* Ag2HgGeSe2Te2 in Fmm2, +1.5% uniaxial strain along [100]: PET-MAD-S 1.6 (machine-learned potential) wavenumber of the lowest-lying optical phonon at the Brillouin zone centre (negative if imaginary) 17.21 cm⁻¹
* WSe4 in P4/mcc: HSE06 calculated bandgap 0.00 eV
* CsAlC2S3O3 in P1: PBEsol+D3(BJ) (remark: doubtful: the cell and its end members may not have kept one structure) alloy formation enthalpy from the R-3 parent compounds CsAlC2O6 and CsAlC2S6 58.41 meV/atom
* Na4PdPtSe4 in Cm, monoclinic: PBEsol longitudinal sound velocity v_l (polycrystalline) 3.169 km s⁻¹, transverse acoustic velocity v_T in polycrystalline form 1.609 km s⁻¹, Debye temperature from elastic constants 190.9 K
* SnSb2Te4 in R-3m, rhombohedral: HISS calculated minimum vertical band gap 0.610 eV
* MnNi7 in Fm-3m, cubic, -1.5% isotropic strain within the (001) plane: PBEsol+DMFT largest long-lived d-shell local moment in the paramagnetic state 3.538 μB, largest instantaneous d-electron local moment 3.696 μB
* LaCu2Zn2B in P4/mmm, tetragonal: LAK DOS near E_F (about ±0.2 eV) 0.549 states/eV per atom
* Ti2ZnGe3 in Amm2, orthorhombic: TASK DOS near E_F (about ±0.2 eV) 0.440 states/eV per atom
* BaSrPdAg in F-43m, cubic: PET-OMat-S (machine-learned potential) formation energy per atom -0.39 eV atom⁻¹
* KRbSiF2Cl4 in Cm, monoclinic: r2SCAN (remark: doubtful) direction-averaged hole mass m_h (harmonic mean) 1.571 m₀
* SnGeSi in C2/m: HSE12+SOC calculated bandgap 0.62 eV
* WC-type RuB: TPSS DOS near E_F (about ±0.2 eV) 0.270 states/eV per atom, Fermi velocity averaged over the Fermi surface 6.730 10⁵ m/s
* RbTlS in R3m, rhombohedral: r2SCAN formation energy per atom -0.86 eV atom⁻¹
* Fe2BiSbO8 in Immm, orthorhombic: PBEsol wavenumber of the lowest-lying optical phonon at the Brillouin zone centre (negative if imaginary) 30.27 cm⁻¹
* BaAl2Ga2 in I4/mmm, tetragonal: TM calculated bandgap 0.00 eV
* AlNbO4 in F-43m, cubic: MACE-MPA-0 (machine-learned potential) wavenumber of the lowest-lying optical phonon at the Brillouin zone centre (negative if imaginary) 48.58 cm⁻¹
* TiTaPtAl3 in Amm2, orthorhombic: r2SCAN formation energy per atom -0.60 eV atom⁻¹
* BaMgGe in P4/nmm: r2SCAN calculated bandgap 0.00 eV
* Mg3BN3 in P4/mmm, tetragonal, uniaxial strain ε = -1% along [001]: r²SCANh V/N 10.5 Å3/atom [expt.: unstrained Mg3BN3 (P63/mmc): volume 12.46 Å³/atom (diffraction)]
* Ga5PN3Sb in Imm2, orthorhombic: HSE06 formation energy per atom -0.13 eV atom⁻¹
* LiO in P42/mnm, tetragonal, -1% isotropic strain within the (001) plane: PBEsol+D3(BJ) (remark: doubtful: it relaxed to a cell whose proportions differ from the given one's by over 8%) strain energy 0.225 meV/atom, half-trace of the in-plane stress tensor (compression negative) -0.499 GPa
* Cs2NaAsBr2Cl4 in I4/mmm: LDA direction-averaged hole mass m_h (harmonic mean) 2.368 m₀, G_VRH 13.78 GPa, Hill Young's modulus E_H 35.33 GPa, maximum zone-centre vibrational frequency of the computational cell 272.1 cm⁻¹, Poisson's ratio (Voigt–Reuss–Hill average) 0.282, longitudinal sound velocity v_l (polycrystalline) 3.403 km s⁻¹
* CuAu-ordered CuInS2 in P-4m2, +2% biaxial strain in the (100) plane: BEEF-vdW wavenumber of the lowest-lying optical phonon at the Brillouin zone centre (negative if imaginary) 61.67 cm⁻¹
* CaPbSO6 in P312, trigonal: vdW-DF2 (remark: without LO-TO splitting) highest-frequency Γ mode without LO–TO splitting 627 cm⁻¹